Simulation summary

Formula; Space group; Theory; Shear modulus [GPa]; Young's modulus [GPa]; Poisson ratio; Density [g/cm³]; Hydrostatic bulk modulus [GPa]; Universal anisotropy index; experiment
As2Co2Sr; I4/mmm; DFT (r2SCAN); 41.2; 104; 0.27; 6.47; 73.3; 0.87; -
B2CY; Pbam; DFT (r2SCAN); 148; 350; 0.18; 4.73; 179; 0.30; -
layered perovskite O4RuSr2; I4/mmm; DFT (r2SCAN); 78.1; 199; 0.27; 5.88; 146; 0.44; shear modulus = 66.79 GPa (single crystal, 295 K), density = 5.911 g/cm³ (K2NiF4 type)
V2FePt; P4/mmm; DFT (r2SCAN); 94.6; 248; 0.31; 11.3; 217; 1.4; -